Computed values

Q: What does DFT-r2SCAN give for Sr$_4$Pd$_8$Bi$_3$Sb [Fmm2, No. 42]?
A: The mean distance from Sb to its 6 nearest neighbours is 2.715 Å.

Q: What does r2SCAN+SOC give for neutral $\mathrm{V_{C}}$ (site 2 of 2) in Y$_3$MoC$_3$ [Cmcm, No. 63] (28-atom cell, μ$_i$ = μ$_i$(pure element)) (remark: doubtful: it includes the strain energy of another functional's geometry)?
A: The defect formation energy is 1.8 eV.

Q: What does DFT-r2SCAN give for rhombohedral MoB$_2$?
A: The lattice constant a is 3.014 Å and the lattice constant c is 20.86 Å.
When MoB2 (R-3m) is measured, a = 3.008, c = 20.886 Å (powder, 300 K, X-ray diffraction).

Q: What does r2SCAN+rVV10 give for B substituting for C in manganous carbonate [P2/c] (1 in 6) (remark: not the ground state)?
A: The net spin moment of the cell is 29 μB and the largest spin moment on one atom is 4.377 μB.

Task: estimate the DFT-PBEsol result for Zr$_2$Zn$_3$ [Fdd2, No. 43].
Answer: volume 17 Å³ per atom

Task: estimate the r2SCAN+D3(BJ)-ATM result for the (010) surface plane of In$_3$Se$_2$S$_2$ [C2/m, No. 12] (5.8 Å thick film).
Answer: work function 5.5 eV

Task: estimate the DFT-PBEsol result for the (101) surface plane of U$_3$Si [I4/mcm, No. 140] (9.7 Å thick film).
Answer: calculated band gap 0.0 eV
In experiments on bulk U3Si (I4/mcm), the band gap is 0 eV (metallic, no gap).

Task: estimate the r2SCAN+rVV10 result for neutral $\mathrm{Se_{Mo}}$ (next to 5 Se and 1 Te) in Ta$_2$Mo$_2$Se$_7$Te [Pm, No. 6] (24 atoms/cell).
Answer: density of states within about 0.4 eV of the Fermi level 0.404 states/eV per atom

Task: estimate the DFT-r2SCAN result for AlSiO$_3$ [P$\bar{3}$1m, No. 162].
Answer: energy of formation -2.8 eV per atom

Q: What does r2SCAN+SOC give for RhPtPdSn [Pmmm, No. 47]?
A: The density of states within about 0.4 eV of the Fermi level is 0.743 states/eV per atom.

Task: estimate the rMS-RPBEl result for the (110) surface plane of Ge$_2$C [I4$_1$/amd, No. 141] (7.4 Å thick film) (remark: doubtful: it includes the strain energy of another functional's geometry).
Answer: surface energy 1.3 J/m²

Task: estimate the PBEsol+DMFT result for SrNbIr2Al [I-4m2].
Answer: largest lasting moment of a d shell in the paramagnet 0.187 μB and largest instantaneous moment of a d shell 1.729 μB

Q: What does PBEsol+D3 give for neutral $\mathrm{V_{As}}$ in ordered AlP$_{0.75}$As$_{0.25}$ [Amm2, No. 38] (32 atoms/cell) (remark: doubtful: the moment doesn't fit the electron count, so bands are partly filled on this k-mesh)?
A: The net spin moment of the cell is 0.556 μB and the largest spin moment on one atom is 0.118 μB.

Q: What does DFT-r2SCAN give for the (110) surface plane of Ti$_2$NbIn [P4/mmm, No. 123] (9.4 Å thick film)?
A: The surface energy is 1.8 J/m².

Q: What does DFT-PBEsol give for the (10$\bar{1}$0) surface plane of YRhIn [P$\bar{6}$2m, No. 189] (19.2 Å thick film)?
A: The work function is 3.3 eV.

Q: What does optB88-vdW give for neutral $\mathrm{Sc_{Al}}$ in Sc$_4$AgZn$_2$Al [R$\bar{3}$m, No. 166] (32 atoms/cell)?
A: The density of states within about 0.4 eV of the Fermi level is 1.025 states/eV per atom.

Task: estimate the DFT-r2SCAN result for $\mathrm{Zn_{Cd}}$ in CdCN$_2$ [R$\bar{3}$m, No. 166] (1 out of 8).
Answer: substitution energy -0.1 eV

Task: estimate the DFT-r2SCAN result for the (110) surface plane of Rh$_8$Pd [I4/mmm, No. 139] (11.4 Å thick film).
Answer: calculated band gap 0.0 eV

Task: estimate the DFT-r2SCAN result for the (001) surface plane of Fe$_2$Pd$_6$Ag [C2/m, No. 12] (7.6 Å thick film).
Answer: net moment 1.0 μB per atom

Q: What does DFT-r2SCAN give for $\mathrm{In_{Sn}}$ in PbSnO$_3$ [R$\bar{3}$c, No. 167] (1 out of 6)?
A: The lattice constant a is 5.795 Å, the lattice constant c is 14.07 Å, the mean distance from the doped site to its 6 nearest neighbours is 2.161 Å and the change in volume per atom is 1.041 %.

Q: What does HISS give for a (110) film of PdNi4 (about 9 Å thick ({100} on the underlying cubic axes), with Fe for the outermost Pd) (remark: doubtful: the run may have ended in a false, metastable or unconverged electronic or spin state)?
A: The density of states within about 0.2 eV of the Fermi level is 0.211 states/eV per atom, the spin polarisation near the Fermi level is -0.63 % and the largest spin moment on one atom is 3.572 μB.

Q: What does DFT-HSE06 give for neutral $\mathrm{V_{Te}}$ (next to 4 Cd and 2 Mg) in ordered Mg$_{0.5}$Cd$_{0.5}$Te [C2/m, No. 12] (48 atoms/cell)?
A: The density of states within about 0.4 eV of the Fermi level is 0.089 states/eV per atom.

Task: estimate the DFT-HSE06 result for neutral $\mathrm{W_{Mo}}$ in a sheet of WMo$_2$O$_8$ (33-atom cell, μ$_i$ = μ$_i$(pure element)) (remark: doubtful: it includes the strain energy of another functional's geometry).
Answer: defect formation energy -0.2 eV

Q: What does DFT-r2SCAN give for neutral $\mathrm{Se_{S}}$ (site 2 of 3) in Ge$_7$S$_3$SeTe$_3$ [P1, No. 1] (70-atom cell, μ$_i$ = μ$_i$(pure element)) (remark: doubtful: it includes the strain energy of another functional's geometry)?
A: The defect formation energy is 0.1 eV.

Q: What does MS-B86bl give for the (100) surface plane of FrNa$_2$Bi [Pmmn, No. 59] (8.2 Å thick film) (remark: doubtful: it includes the strain energy of another functional's geometry)?
A: The surface energy is 0.3 J/m².

Q: What does DFT-r2SCAN give for the (001) surface of Ba2Pb [Pnma] (10.6 Å film)?
A: The surface energy is 0.7 J/m².

Task: estimate the DFT-r2SCAN result for ordered In$_{0.5}$Al$_{0.5}$Po [I4/mcm, No. 140].
Answer: energy of formation -0.3 eV per atom

Q: What does DFT-PBEsol give for the (10$\bar{1}$0) surface plane of Sc$_3$Ir$_2$Co [P$\bar{3}$m1, No. 164] (3.9 Å thick film)?
A: The mean distance to the nearest neighbour is 2.406 Å, the distance between the film's outermost nuclei is 3.124 Å and the shortest distance between two atoms is 2.125 Å.

Q: What does EV93 give for AuNi$_3$Sn$_3$ [Cm, No. 8]?
A: The density of states within about 0.2 eV of the Fermi level is 0.464 states/eV per atom.

Task: estimate the SOGGA result for Cs$_2$CeIBr$_5$ [Cm, No. 8] (remark: doubtful).
Answer: hole mass (harmonic mean over directions) 2.922 m_e

Task: estimate the DFT-HSE06 result for the (100) surface plane of SnHg$_3$Se$_4$ [I$\bar{4}$2m, No. 121] (6.3 Å thick film) (remark: doubtful: it includes the strain energy of another functional's geometry).
Answer: surface energy 0.1 J/m²

Task: estimate the LC-ωPBE result for Si$_3$Ge$_2$C$_3$ [C2, No. 5] (remark: doubtful: it includes the strain energy of another functional's geometry).
Answer: energy of mixing from Si5C3 and Ge5C3 in the I-42m structure 33.37 meV/atom